L10 PtNi, at 4 GPa | MEAM (force field) | average volume per atom: 13 A^3/atom
ZrNbF6 (Fm-3m), -0.5% (111) biaxial strain | DFT-PBE | average volume per atom: 18 A^3/atom
Bi3Se4Br (C2/m), +0.8% uniaxial strain parallel to [010] | DFT-PBEsol | average volume per atom: 28 A^3/atom
ordered Hg0.5Zn0.5Se0.5Te0.5 (R3m) | PBE+D3(BJ) | average volume per atom: 29 A^3/atom
ZrGe (Fm-3m) | DFT (LDA) | average volume per atom: 19 A^3/atom
Fe2O3 (R-3c), +2% (0001) biaxial strain | MACE-MPA-0 (machine-learned potential) | average volume per atom: 11 A^3/atom; vs experiment: unstrained Fe2O3 (C2/c): volume 10.07 Å³/atom (293 K, diffraction)
KScHf2O6 (C2/m) | DFT-PBE | average volume per atom: 16 A^3/atom
layered Li2MnO3 (C2/m) | DFT (LDA) | average volume per atom: 8 A^3/atom; vs experiment: volume 8.24 Å³/atom (diffraction)
Au4InAg (R3), +1% (0001) biaxial strain | SevenNet-l3i5 (machine-learned potential) | average volume per atom: 19 A^3/atom
IrMoO5 (Amm2), -1.6% (001) biaxial strain | DFT-PBEsol | average volume per atom: 13 A^3/atom
Ir2Ni6TiSi3 (Pm) | DFT-PBEsol | average volume per atom: 12 A^3/atom
Rh2Se3 (R-3c), at 1.5 GPa | DFT-PBE | average volume per atom: 19 A^3/atom
ordered MoS0.5SeTe0.5 (P3m1), +0.8% (0001) biaxial strain | MACE-MPA-0+D3(BJ) (machine-learned potential) | average volume per atom: 21 A^3/atom
TlBPAs (R3m) | PET-OMAD-S (machine-learned potential) | average volume per atom: 20 A^3/atom
La2Ni2I (P-6m2) | DFT-PBEsol | average volume per atom: 25 A^3/atom
ordered Mg0.5Zn0.5O (P1), ordering with Cm symmetry, 58% of pairs unlike | MACE-MPA-0+D3(BJ) (machine-learned potential) | average volume per atom: 12 A^3/atom